formula & space group & case & theory & remark & result & measured \\
\hline
CdF$_2$(110) surface & P4$_2$/mnm, No. 136 & 7.2 Å film & r²SCAN+SOC & - & specific surface energy 0.49 J/m^2 & - \\
YIrO4 & P21/c & S substituting for O (site 1 of 4), 1 in 32 & HSE06 & - & substitution energy E$_{sub}$ 2.60 eV & - \\
ordered PbS$_{0.5}$Se$_{0.5}$(100) surface & Pmn2$_1$, No. 31 & 4.3 Å film & MACE-MPA-0 (machine-learned potential) & - & specific surface energy 0.16 J/m^2 & - \\
FeRhPdZn & F-43m & (110) surface, 8.4 Å film & HISS & doubtful: it includes the strain energy of another functional's geometry & specific surface energy 1.47 J/m^2 & - \\
ZnCoFe(110) surface & I4mm, No. 107 & 10.1 Å film & HISS & - & E$_{vac}$ − E$_F$ 4.92 eV & - \\
InIr$_2$Nb$_2$(100) surface & P4/mbm, No. 127 & 7.7 Å film & BEEF-vdW & - & DOS within ~0.2 eV of E$_F$ 0.949 states/eV per atom & - \\
La$_3$NTe$_3$ & C2/m, No. 12 & P replacing N (P$_\text{N}$), 1 in 4 & HISS & - & calculated largest gap near E$_F$ 1.823 eV; calculated energy separation between the highest filled and lowest empty states 1.823 eV & - \\
Co$_4$LaCaGe$_4$(101) surface & P4/mmm, No. 123 & 14.8 Å film & r2SCAN & - & nearest-neighbor distance averaged over all atoms 2.420 Å; distance between the top and bottom atomic planes of the slab 14.03 Å; shortest interatomic distance 2.167 Å & - \\
CoRuY$_2$ & P4/mmm, No. 123 & - & r2SCAN & - & DOS within ~0.4 eV of E$_F$ 0.614 states/eV per atom & - \\
Bi3AsTe3 & P21/m & (010) surface, 6.5 Å film & BLYP & - & calculated energy band gap 0.00 eV & - \\
RhPdSe$_3$ & R$\bar{3}$, No. 148 & - & r2SCAN & - & unit-cell edge length a 6.392 Å; lattice constant c 16.77 Å & - \\
CoIr2Ni3GeSi5 & Pmm2 & - & SCAN+rVV10 & - & DOS within ~0.4 eV of E$_F$ 0.283 states/eV per atom; spin polarisation in the vicinity of the Fermi level -11.04 %; maximum local spin moment 0.699 Bohr magnetons & - \\
MnCoAl12 & Amm2 & neutral Mn-on-Al antisite (next to 9 Al and 2 Co), 42-atom cell & PBEsol & - & DOS within ~0.4 eV of E$_F$ 0.356 states/eV per atom; spin polarisation in the vicinity of the Fermi level -8.84 %; total magnetization of the cell 3.04 Bohr magnetons; maximum local spin moment 2.958 Bohr magnetons & - \\
orthorhombic Cu$_3$AsS$_4$ & - & Cd replacing As (Cd$_\text{As}$), 1 in 4 & r2SCAN & - & calculated energy separation between the highest filled and lowest empty states 0.000 eV & - \\
InZr$_4$Ti & P2/m, No. 10 & - & PBEsol & - & bulk modulus K 103 GPa & - \\
Pd3Au2In2Sn & R3m & Pt substituting for Pd (next to 4 Au, 4 In and 3 Pd), 8.33% Pt & r2SCAN & - & unit-cell edge length a 4.421 Å; mean dopant–neighbour distance over the 11 closest atoms 2.837 Å & - \\
NaGeP(11$\bar{2}$0) surface & P6$_3$mc, No. 186 & 5.4 Å film & HISS & doubtful: it includes the strain energy of another functional's geometry & specific surface energy 0.55 J/m^2 & - \\
BiInTl$_2$Br$_6$ & R3, No. 146 & Te replacing Br (Te$_\text{Br}$) (site 2 of 2), 1 in 18 & PET-OMAD-S (machine-learned potential) & - & substitution energy E$_{sub}$ 1.55 eV & - \\
Al$_2$GaAs$_2$Sb & P1, No. 1 & Zn replacing Ga (Zn$_\text{Ga}$) (next to 3 As and 1 Sb), 1 in 4 & r2SCAN & - & unit-cell edge length a 4.106 Å; b-axis lattice constant 7.085 Å; lattice constant c 10.99 Å; mean dopant–neighbour distance over the 4 closest atoms 2.509 Å; change in average atomic volume -0.584 % & - \\
TaNiO$_4$(110) surface & I4$_1$md, No. 109 & 9.3 Å film & PBEsol+U & - & net magnetic moment μ 0.17 μ_B/atom & - \\
AlK$_2$H$_5$ & P4/mmm, No. 123 & neutral H vacancy (V$_\text{H}$) (1-fold site), 32-atom cell, from the pure elements & PET-OMat-S (machine-learned potential) & - & E$_{form}$ 1.02 eV & - \\
Mg8In3 & C2/m & (100) surface, 9.6 Å film & LDA & doubtful & DOS within ~0.2 eV of E$_F$ 0.557 states/eV per atom & - \\
Sr2Ca2SbBiO & I4mm & - & SevenNet-l3i5+D3(BJ) (machine-learned potential) & - & bulk modulus K 47 GPa & - \\
Mn3AlB4 & Pmmm & C substituting for B (8-fold site), 1 in 16 & PBEsol+DMFT & - & largest long-lived d-shell local moment in the paramagnetic state 1.424 Bohr magnetons; maximum short-time (τ = 0) d-shell moment 2.244 Bohr magnetons & - \\
Nb$_2$SnBaO$_8$(110) surface & C2/m, No. 12 & 10.0 Å film & r²SCAN+SOC & - & valence band maximum below the vacuum level 6.84 eV & - \\
Ni3Sn2 & R-3m & - & LDA & doubtful: it includes the strain energy of another functional's geometry & E$_{form}$ -0.16 eV atom⁻¹ & Ni3Sn2 (NiAs type, P63/mmc): formation enthalpy = -46.05 kcal/mol (298 K) \\
Lu$_4$Sr$_2$BaO$_9$ & R3, No. 146 & - & r2SCAN & - & volume per atom 15.7 Å^3/atom & - \\
ZnTe & P6$_4$22, No. 181 & Mo replacing Zn (Mo$_\text{Zn}$), 1 in 12 & GW (G0W0 from r²SCAN) & - & calculated largest gap near E$_F$ 0.554 eV; calculated energy separation between the highest filled and lowest empty states 0.554 eV & undoped ZnTe (F-43m): band gap = 2.2 eV (approximate) \\
ordered W$_{0.5}$Mo$_{0.5}$S$_2$ & Amm2, No. 38 & - & GFN1-xTB (tight binding) & doubtful: it relaxed to a cell whose proportions differ from the given one's by over 8% & calculated largest gap near E$_F$ 1.411 eV; calculated energy separation between the highest filled and lowest empty states 1.411 eV & W0.5Mo0.5S2 (alloy, P63/mmc): band gap = 1.4 eV (photoluminescence at ambient conditions) \\
InPt$_5$ & - & thin (010)-oriented layer, about 12 Å thick, with Cu for the outermost Pt & r2SCAN & - & DOS within ~0.2 eV of E$_F$ 0.446 states/eV per atom & - \\
In3AlN2As2 & Cm & (010) surface, 9.1 Å film & PBEsol & doubtful: the gap is so narrow that the bands may be crossed or inverted & calculated direct gap E$_g$,dir 0.138 eV & - \\
Fe$_2$V$_3$Nb$_3$ & Fmmm, No. 69 & - & r2SCAN & doubtful: it includes the strain energy of another functional's geometry & ΔH$_{mix}$ relative to Nb$_3$Fe (P4/mmm) and V$_3$Fe (P4/mmm) 157.4 meV per atom & - \\